Simulation summary

Y₂GaAlN₄ (P3m1) by GGA-PBEsol → cell volume per atom 14.3 A^3/atom
SrCu₂Si (P6₃/mmc) by r²SCAN → cell volume per atom 19.5 A^3/atom
RbK₂CuSe₂ (I4/mmm) by PET-MAD-S 1.6 (machine-learned potential) → cell volume per atom 37.3 A^3/atom
Bi₄As₂S₃ (P3̄m1) by PET-MAD-S 1.6+D3(BJ) (machine-learned potential) → cell volume per atom 26.3 A^3/atom
Pr₂Sn₂O₅S₂ (I4/mmm) by GGA-PBEsol → cell volume per atom 16.8 A^3/atom
Ga₆NP₅ (Pmm2) by r²SCAN → cell volume per atom 18.6 A^3/atom
PdSn (Pnma) by PET-MAD-S 1.6 (machine-learned potential) → cell volume per atom 19.6 A^3/atom [measured: volume 18.74 Å³/atom (diffraction)]
TaNb₂C₂ (Immm) by LDA → cell volume per atom 12.6 A^3/atom
LaSn (P21/m) by HISS → cell volume per atom 31.9 A^3/atom
CaGa₄ (I4/mmm) by r²SCAN → cell volume per atom 19.8 A^3/atom
Ta₂O₅ (tantalum pentoxide) (C2/m) by MS-PBEl (remark: doubtful: a label or description may not fit the structure that was computed) → cell volume per atom 18.4 A^3/atom [measured: Ta2O5 (Pmmm): volume 12.73 Å³/atom (diffraction)]
Co₂NiCdN (P4/mmm) by PET-OMat-S (machine-learned potential) → cell volume per atom 11.5 A^3/atom